- tetragonal Rb2Ba3O3F2 [#139]: r²SCAN B0 51 GPa
- trigonal GdRh5H3 [#157]: r²SCAN B0 168 GPa
- orthorhombic TiPt2 [#71]: r²SCAN B0 234 GPa
- hexagonal MnO2 [#176]: r2SCAN+U B0 156 GPa; vs experimental value: MnO2 (pyrolusite, P42/mnm): bulk modulus 260 GPa (isothermal)
- tetragonal SiN2H2 [#122]: r²SCAN B0 46 GPa
- MnFeB [Fmmm], no spin: r²SCAN B0 344 GPa
- hexagonal BaFe2Al9 [#191]: r²SCAN B0 79 GPa; vs experimental value: bulk modulus 75 GPa (295 K, synchrotron powder XRD to 7 GPa)
- MgGe2N2 [P-3m1]: r2SCAN+rVV10 B0 56 GPa